crystal  symmetry  system  measured  functional  result
TiAl2  Pmmn  (010) slab, slab thickness = 9.4 Å  -  DFT-r2SCAN  mean distance to the nearest neighbour 2.760 Å; distance between the film's outermost nuclei 7.612 Å; shortest distance between two atoms 2.750 Å
SrGaTaO5  C2/c  -  -  DFT-HSE06  shortest distance between two atoms 1.841 Å
YTaN2  P63/mmc  La substituting for Y, 1 out of 8  -  DFT-PBEsol  density of states within about 0.4 eV of the Fermi level 0.069 states/eV per atom
W3VS7Se  Pm  neutral vanadium antisite on the W site (next to 4 S and 2 Se), 24-site supercell  -  rVV10  density of states within about 0.4 eV of the Fermi level 0.459 states/eV per atom
trigonal elemental selenium  -  substitutional Ge impurity, 3.7% Ge doping  -  r2SCAN+rVV10  lattice constant a 4.234 Å; lattice constant c 5.036 Å; mean distance from the doped site to its 2 nearest neighbours 2.479 Å; change in volume per atom -2.852 %
CuAgZnBr4  P222  -  -  DFT-r2SCAN  hole mass (harmonic mean over directions) 1.373 m_e; shear modulus (Hill average) 6.21 GPa; Young's modulus (Hill average) 17.01 GPa; highest zone-centre vibration of the computed cell 206.3 cm⁻¹; energy of mixing from Cu2ZnBr4 and Ag2ZnBr4 in the P-42m structure 3.822 meV/atom; Poisson's ratio (Hill average) 0.370
rhenium ditelluride  -  neutral Te vacancy (site 1 of 4) in a sheet, in the tellurium-rich limit, using a cell of 36 atoms  -  PET-OMat-S (machine-learned potential)  defect formation energy 2.21 eV
Sr3B2O6  R-3c  Si substituting for B, 1 out of 8  -  DFT-PBEsol  net spin moment of the cell 1 μB; largest spin moment on one atom 0.090 μB
Ta4TiVO12  Cm  -  -  vdW-DF2  computed band gap 0.00 eV
ordered Mg0.25Zn0.75Se0.75Te0.25  R3m  (11-20) slab, slab thickness = 10.3 Å  -  HISS+SOC  computed smallest direct gap 2.811 eV
Pd3In2Sb  Cmcm  (100) slab, slab thickness = 12.2 Å  -  DFT-r2SCAN  work function 4.35 eV
TiS  P-6m2  -  TiS (R-3m): volume 14.86 Å³/atom (diffraction)  DFT-r2SCAN  volume 14.9 Å³ per atom